At the DFT (r2SCAN) level, WZ indium monophosphide shows a Hill shear modulus of 33.84 GPa, a Young's modulus E in the Hill approximation of 87.09 GPa, a C11 of 116.9 GPa, a C12 of 49.36 GPa and a C13 of 36.28 GPa. Measurements on InP (F-43m) find a shear modulus of 33 GPa and a Young's modulus of 95 GPa (polycrystal). According to SevenNet-0 (machine-learned potential), yttrium scandium indium nitride (YSc₂In₂N₅) (space group Immm) (remark: without LO-TO splitting) has a highest-frequency Γ mode without LO–TO splitting of 551 1/cm. According to MACE-MPA-0 (machine-learned potential), α-elemental gallium (uniaxially strained by -2.4% along [010]) (remark: without LO-TO splitting) has a highest-frequency Γ mode without LO–TO splitting of 199 1/cm. In the lab, unstrained Ga (Cmce) shows a highest zone-centre phonon of 246 cm⁻¹ (Raman scattering). According to DFT-LDA, ordered W₀.₅Mo₀.₅N (space group Pmm2) (+1.5% axial strain along [100] at fixed cross-section) has an average DOS within approximately ±0.2 eV of the Fermi level of 0.512 states/eV per atom, an avg. Fermi velocity v_F of 5.592 10⁵ m/s, a strain-induced change in total energy of 4.808 meV/atom and an applied uniaxial stress (σ > 0 for tension) of 10.04 GPa. At the DFT-LDA level, ZnSe (space group P63mc) (on the lattice of ZnS) shows a calculated smallest direct gap of 1.962 eV. Experiment gives unstrained ZnSe (wurtzite, P63mc) a band gap of 2.8 eV. At the HSE06@PBE level, cadmium monosulfide (space group P6₃/mmc) (under biaxial strain of +1% in the (112̄0) plane) shows a calculated smallest direct gap of 1.294 eV. Experimentally, unstrained CdS (P63mc) has a band gap of 2.4 eV (295 K). At the GW (G0W0 from PBE) level, calcium hafnium oxide (space group Pm3̄m) (at the lattice parameters of CaTiO₃) shows a calculated smallest direct gap of 5.862 eV. At the DFT (PBEsol) level, intermetallic AgIn (space group P6̄m2) (under biaxial strain of -1% in the (112̄0) plane) (remark: doubtful) shows a strain-induced change in total energy of 1.230 meV/atom. According to WC, calcium lanthanum sulphide (space group I4̄2d) has a calculated smallest direct gap of 2.022 eV. When CaLa2S4 (Th3P4 type, I-43d) is measured, the band gap is 2.7 eV (powder). According to DFT (PBE), potassium platinum nickel hydride (K₄PtNiH₄) (space group P4/mmm) (uniaxially strained by -3% along [110]) has a strain-induced change in total energy of 2.171 meV/atom and an applied uniaxial stress (σ > 0 for tension) of -1.165 GPa. According to DFT-LDA, vanadium molybdenum chloride (VMoCl₆) (space group P3̄1m) (under biaxial strain of -1% in the (101̄0) plane) has an average DOS within approximately ±0.2 eV of the Fermi level of 2.286 states/eV per atom and a largest on-site spin moment of 0.000 Bohr magnetons. At the SevenNet-0 (machine-learned potential) level, L12 Co₃Ta (space group Pm3̄m) (remark: without LO-TO splitting) shows a highest-frequency Γ mode without LO–TO splitting of 201 1/cm. At the PBE+D3(BJ) level, an isolated sheet of diantimony tritelluride (biaxially strained in plane by -3%) shows a strain-induced change in total energy of 15.02 meV/atom and an average in-plane stress (tensile positive) of -2.704 N/m. According to DFT (r2SCAN), sodium biselenate (space group P2₁/c) (uniaxially strained by -1.2% along [001]) has a distance from oxygen to the furthest atom in its first coordination sphere of 1.647 Å and a mean transverse strain ε_trans of 0.323 %. At the DFT-LDA level, nickel disilicide (space group I4/mcm) (under biaxial strain of +1.6% in the (001) plane) shows a calculated band gap of 0.00 eV. According to DFT (PBEsol), TaSiC₂ (space group R3m) has an average DOS within approximately ±0.2 eV of the Fermi level of 0.386 states/eV per atom and an avg. Fermi velocity v_F of 3.735 10⁵ m/s. At the rev-vdW-DF2 level, CuSb₄AlTe₈ (space group C2/m) (uniaxially strained by +2% along [010]) shows a strain-induced change in total energy of 1.730 meV/atom and an applied uniaxial stress (σ > 0 for tension) of 0.918 GPa. According to hybrid DFT (HSE06), Zn₃Hg₃S₅Se (space group P3m1) (under biaxial strain of -1% in the (0001) plane) has a calculated smallest direct gap of 0.520 eV. According to PET-OMat-S (machine-learned potential), RuCuAl4 (space group P4/nmm) (-2% biaxial strain in the (001) plane) has a minimum optical phonon frequency ω_min at the Γ point (imaginary modes negative) of 60.08 1/cm. According to EAM (force field), intermetallic Co₃PdPt₂ (space group P3m1) has a C44 of 60.98 GPa, a ν_VRH of 0.358, a longitudinal acoustic velocity (polycrystalline average) of 4.600 km s⁻¹, a polycrystalline shear wave velocity of 2.163 km s⁻¹ and a Debye temperature derived from elastic moduli of 306.8 K. According to LAK, zirconium lead oxide (ZrPb₂O) (space group Cmmm) (at the lattice parameters of ZrSn₂O) has an average DOS within approximately ±0.2 eV of the Fermi level of 0.353 states/eV per atom. At the rev-vdW-DF2 level, In₂Ge₄O₁₁ (space group P1̄) shows a volume per atom of 16.1 Å^3/atom. At the MACE-MPA-0 (machine-learned potential) level, Mg5ZnSe6 (space group Cmmm) shows a volume per atom of 20.6 Å^3/atom. According to DFT (PBEsol), scandium orthoaluminate (space group R3c) (-3.6% axial strain along [0001] at fixed cross-section) has a static relative permittivity of 15.3.